Simulation summary

crystal  symmetry  experiment  theory  V/N [Å^3/atom]
NiZrN  P4/nmm, tetragonal  -  r2SCAN  11.9
NaHg$_{2}$  P6/mmm, hexagonal  volume 23.58 Å³/atom (diffraction)  PBEsol  23.4
Li4Ni3Zn3  P4/mmm  -  r2SCAN  13.3
RhPtSn  Pnma, orthorhombic  -  r2SCAN  16.5
Tc$_{3}$IrSi$_{4}$  R3, rhombohedral  -  r2SCAN  13.4
AcAlSiH  P3m1, trigonal  -  r2SCAN  19.3
LaIn$_{2}$  P6/mmm, hexagonal  -  r2SCAN  28.3
SrAg$_{2}$  P6/mmm, hexagonal  SrAg2 (Imma): volume 25.57 Å³/atom (diffraction)  r2SCAN  26.6
Sr$_{4}$H$_{4}$I$_{3}$Br  Pmm2, orthorhombic  -  r²SCAN+rVV10  24.6
SrGaAsO  R3m  -  r2SCAN  21.0
K2O2  P-62m  K2O2 (Cmce): volume 19.10 Å³/atom (diffraction)  r2SCAN  17.9
InAgGeS4  #82  -  r2SCAN  23.5
Li$_{4}$CeSn$_{2}$  R$\bar{3}$m, rhombohedral  -  LDA  20.4
Pd$_{3}$Sb  Cmcm, orthorhombic  -  r2SCAN  16.4
AcGaO$_{3}$  Cm, monoclinic  -  PBEsol  15.3
Cs2(ClO4)Br  I-42m  -  r2SCAN  26.8
KSb(BO3)2  P-3  KSb(BO3)2 (Cc): volume 12.15 Å³/atom (293 K, diffraction)  r2SCAN  14.0
HfAu4  P21/m  -  r2SCAN  17.8
Heusler ScCu$_{2}$In  -  volume 16.09 Å³/atom (diffraction)  r2SCAN  16.1
Hg$_{2}$NbMoSe$_{4}$  Pmm2, orthorhombic  -  optB88-vdW  24.0
Ba(OH)Cl (barium hydroxychloride)  P6$_{3}$mc, hexagonal  -  r²SCAN+rVV10  21.6
Ti$_{2}$Ag  I4/mmm, tetragonal  -  r2SCAN  17.1
YbPdZn  P$\bar{6}$2m, hexagonal  -  r2SCAN  19.2
GaAsO$_{4}$ (gallium arsenate)  I4$_{1}$md, tetragonal  GaAsO4 (P3121): volume 13.61 Å³/atom (173 K, diffraction)  HSE06  9.5
Ni2Po2Cl  P3m1  -  r2SCAN  23.7
LaPtH$_{3}$  Cmcm, orthorhombic  -  r²SCAN+rVV10  11.8
Sr2RuRh4B4  Fmmm  -  PBEsol  14.0
KSnCl3  P-31m  -  r²SCAN+rVV10  34.3
Er2Pd6Be  Fm-3m  -  r2SCAN  16.0
KBi2NbO6  P-3  -  HSE06  20.7
BaMgGa  P4/nmm  -  PBEsol  29.3
Mn$_{2}$SbBr  R$\bar{3}$m, rhombohedral  -  r²SCAN+rVV10  24.0